Computed values

At the DFT-PBEsol level, tetragonal WBO<sub>4</sub> [#82] shows a mean atomic volume of 16 Å³/atom.

According to DFT-HSE06, RbCrSnSe4 [P1] (P1 order with 67% unlike pairs) (remark: doubtful: it includes the strain energy of another functional's geometry) has an energy relative to the Pm ordering of 1.306 meV atom⁻¹.

At the DFT-r2SCAN level, tetragonal SnGeSi<sub>6</sub> [#82] shows a mean atomic volume of 22 Å³/atom.

At the rVV10 level, tetragonal carbon disulfide [#136] (at 1 GPa) shows a calculated E<sub>g</sub>^dir of 2.465 eV.

According to rVV10, triclinic C<sub>6</sub>H<sub>12</sub>N<sub>4</sub>O<sub>8</sub>Sn [#2] (remark: doubtful) has a cell length a of 7.000 Å.

At the BEEF-vdW level, trigonal GeSb<sub>4</sub>Se<sub>7</sub> [#164] shows a G<sub>VRH</sub> of 12.31 GPa, a polycrystalline Young's modulus (Hill) of 30.01 GPa, a C<sub>11</sub> of 72.73 GPa, a C<sub>12</sub> of 18.67 GPa and a C<sub>13</sub> of 6.43 GPa.

At the r2SCANh+SOC level, monoclinic Al<sub>2</sub>B<sub>4</sub>As<sub>3</sub>PSb<sub>2</sub> [#8] (-1.5% uniaxial strain along [010]) shows a calculated band-gap energy of 0.9 eV.

At the MS1 level, tetragonal Ir<sub>4</sub>Hg<sub>3</sub>Si (iridium mercury silicide) [#139] shows a formation energy per atom of 0.5 eV atom⁻¹.

At the DFT-r2SCAN level, cubic Ba<sub>4</sub>P<sub>2</sub>S [#227] shows an electron effective mass m* of 0.48 m_e.

At the PET-OMat-S (machine-learned potential) level, orthorhombic Al<sub>4</sub>NiPtAgCu [#47] shows a G<sub>VRH</sub> of 39.00 GPa, a polycrystalline Young's modulus (Hill) of 106.9 GPa, a Hill-averaged Poisson ratio of 0.371, a longitudinal sound speed in the polycrystalline material of 4.902 km s⁻¹, a polycrystalline shear wave velocity of 2.221 km s⁻¹ and a Debye temperature (elastic) of 309.4 K.

At the HISS level, RuCoNi2Si8 [R-3m] (at 9 GPa) shows a calculated band-gap energy of 0.0 eV.

According to DFT-r2SCAN, SiO2 [P6322] (-3% uniaxial strain along [1-100], other dimensions held) has an electron effective mass m* of 0.56 m_e. As measured, SiO2 (amorphous) has an electron mass of 0.5 m_e (film, tunnelling effective mass, thermally grown thin oxide, Fowler-Nordheim tunnelling).

According to r2SCAN-L, trigonal PbHgSe<sub>2</sub> (lead mercury selenide) [#156] has a formation energy per atom of -0.4 eV atom⁻¹.

According to r2SCAN+D3(BJ), rhombohedral MgZnO<sub>2</sub> (magnesium zinc oxide) [#166] has a calculated band-gap energy of 3.4 eV. In the lab, Mg0.5Zn0.5O (alloy) shows a band gap of 4.5 eV (film).

According to DFT-HSE06, orthorhombic Ta<sub>3</sub>PbC (tantalum lead carbide) [#63] has a frequency of the lowest Γ-point optical mode (negative values denote imaginary frequencies) of 75.21 cm-1.

At the MACE-MPA-0 (machine-learned potential) level, cubic SrGeS<sub>3</sub> [#221] shows a formation energy per atom of -0.8 eV atom⁻¹.

According to PBEsol+SOC, tetragonal Cr-Ni-Cu compound CrNi<sub>5</sub>Cu<sub>2</sub> [#139] has a D(E) averaged from about 0.2 eV below to about 0.2 eV above E<sub>F</sub> of 1.177 states/eV per atom, a largest single-site spin moment (m<sub>max</sub>) of 1.396 Bohr magnetons and a magnitude of the largest atomic orbital magnetic moment of 0.012 Bohr magnetons.

At the MACE-MPA-0 (machine-learned potential) level, alpha-AuTi<sub>3</sub> [#221] shows a frequency of the lowest Γ-point optical mode (negative values denote imaginary frequencies) of 98.82 cm-1.

At the rVV10 level, carbon dioxide-I shows an electron effective mass m* of 0.71 m_e.

At the DFT-r2SCAN level, rhombohedral Ni-Cu-Sn compound Ni<sub>2</sub>CuSn<sub>4</sub> [#166] (+2% biaxial strain in the (0001) plane) shows a mean atomic volume of 19 Å³/atom.

At the DFT-PBEsol level, Hg3MgSTe3 [R3m] shows a calculated band-gap energy of 0.0 eV.

According to DFT-r2SCAN, CrScNa$_2$Se$_4$ [P2/m, no. 10] (up-up-down spin configuration) has a largest single-site spin moment (m<sub>max</sub>) of 3.136 Bohr magnetons and an E − E(FM start) of 11.88 meV per Cr atom.

At the DFT (LDA) level, cubic Au<sub>2</sub>ZnO<sub>4</sub> (gold zinc oxide) [#227] (remark: doubtful: a missing or small moment may come from starting with too little spin, or none) shows a D(E) averaged from about 0.4 eV below to about 0.4 eV above E<sub>F</sub> of 1.067 states/eV per atom.

At the SevenNet-0 (machine-learned potential) level, Ga3Se3S [R-3m] shows a B<sub>0</sub> of 53 GPa.

At the DFT-PBEsol level, Ta2VMo5 [I4/mmm] shows a mean atomic volume of 16 Å³/atom.

According to DFT-r2SCAN, orthorhombic HfTi<sub>2</sub>Pd<sub>4</sub>Sb<sub>4</sub> (hafnium titanium palladium antimonide) [#40] has a formation energy per atom of -0.7 eV atom⁻¹.

According to N12-SX, monoclinic SnZnAg<sub>2</sub>STe<sub>3</sub> [#8] has a calculated E<sub>g</sub>^dir of 0.409 eV.

At the rMS-RPBEl level, orthorhombic Ni-Cu-In compound Ni<sub>2</sub>CuIn<sub>5</sub> [#44] (remark: doubtful: it includes the strain energy of another functional's geometry) shows a formation energy per atom of 0.0 eV atom⁻¹.

At the DFT-HSE06 level, stannite Ag2ZnSiSe4 [I-42m] (-1.5% biaxial strain in the (001) plane, other dimensions held) shows a calculated E<sub>g</sub>^dir of 1.598 eV, a ΔE vs. the undeformed cell of 4.239 meV atom⁻¹ and a ⟨σ<sub>∥</sub>⟩ (tension positive) of -1.841 GPa.

According to PET-OMAD-S (machine-learned potential), Pb5SO8 [P21/c] (+2% biaxial strain in the (001) plane) has a mean atomic volume of 18 Å³/atom. When unstrained Pb5SO8 (P21/c) is measured, the volume is 17.52 Å³/atom (diffraction).

According to AK13, tetragonal carbon ditelluride [#136] (at 2 GPa) has a calculated band-gap energy of 0.7 eV.

According to DFT-PBEsol, cubic Cd<sub>6</sub>ZrO<sub>8</sub> (cadmium zirconium oxide) [#225] (at 2 GPa) has a mean atomic volume of 14 Å³/atom.